DFT-PBEsol run on Mg1 O1, +1.12% shear strain between [001] and [110] finished: polycrystalline P-wave velocity = 9.523 km/s, v_t (polycrystal) = 5.912 km/s, Debye temperature from elastic wave velocities = 920.4 K [experiment: unstrained Mg1 O1 (Fm-3m): transverse speed of sound = 6.05 km/s (Voigt-Reuss-Hill average of measured elastic constants), Debye temperature = 945 K (300 K, from elastic constants); unstrained Mg1 O1 (rock salt, Fm-3m): longitudinal speed of sound = 9.707 km/s (300 K, Hill average from single-crystal constants, ultrasonic pulse)]
DFT-PBEsol run on trigonal Al1 N2 Sc1 in P3m1, -3% biaxial strain in the (0001) plane finished: polycrystalline P-wave velocity = 8.793 km/s, v_t (polycrystal) = 4.237 km/s, Debye temperature from elastic wave velocities = 620.2 K
DFT-PBEsol run on cubic Ba1 Cl8 Sr3 in Pm-3m finished: polycrystalline P-wave velocity = 4.098 km/s, v_t (polycrystal) = 2.062 km/s, Debye temperature from elastic wave velocities = 225.3 K
DFT-PBEsol run on cubic As1 Pt1 Y1 in F-43m finished: polycrystalline P-wave velocity = 4.181 km/s, v_t (polycrystal) = 2.006 km/s, Debye temperature from elastic wave velocities = 242.6 K
PET-OMAD-S (machine-learned potential) run on BaBi3 in Pm-3m finished: polycrystalline P-wave velocity = 2.720 km/s, v_t (polycrystal) = 1.446 km/s, Debye temperature from elastic wave velocities = 150.9 K
PET-OMAD-S (machine-learned potential) run on B1 BaSe, at 1.5 GPa finished: polycrystalline P-wave velocity = 3.691 km/s, v_t (polycrystal) = 2.012 km/s, Debye temperature from elastic wave velocities = 206.1 K
PET-OMAD-S (machine-learned potential) run on cubic Ba1 Zn1 in Pm-3m finished: polycrystalline P-wave velocity = 2.883 km/s, v_t (polycrystal) = 1.712 km/s, Debye temperature from elastic wave velocities = 177.9 K
PET-OMAD-S (machine-learned potential) run on B3 BeSe finished: polycrystalline P-wave velocity = 5.773 km/s, v_t (polycrystal) = 3.443 km/s, Debye temperature from elastic wave velocities = 442.2 K
DFT-PBEsol run on orthorhombic Mo1 Si4 W1 in Cmmm finished: polycrystalline P-wave velocity = 7.730 km/s, v_t (polycrystal) = 4.898 km/s, Debye temperature from elastic wave velocities = 676.8 K
DFT (LDA) run on B1 KI finished: polycrystalline P-wave velocity = 2.733 km/s, v_t (polycrystal) = 1.456 km/s, Debye temperature from elastic wave velocities = 142.2 K [experiment: longitudinal speed of sound = 2.54 km/s (rock salt, single crystal, 298 K, Hill average of single-crystal constants, ultrasonic pulse), transverse speed of sound = 1.375 km/s (rock salt, single crystal, 300 K, Hill average of single-crystal constants, ultrasonic pulse), Debye temperature = 130.8 K (NaCl structure, 0 K, from elastic constants, low-temperature limit)]
DFT-PBEsol run on rock-salt SrS in Fm-3m finished: polycrystalline P-wave velocity = 5.168 km/s, v_t (polycrystal) = 3.049 km/s, Debye temperature from elastic wave velocities = 336.6 K
PET-OMAD-S (machine-learned potential) run on rock-salt ScN in Fm-3m, at 1.5 GPa finished: polycrystalline P-wave velocity = 9.741 km/s, v_t (polycrystal) = 6.141 km/s, Debye temperature from elastic wave velocities = 903.5 K [experiment: ScN (Fm-3m) at ambient pressure: Debye temperature = 721 K]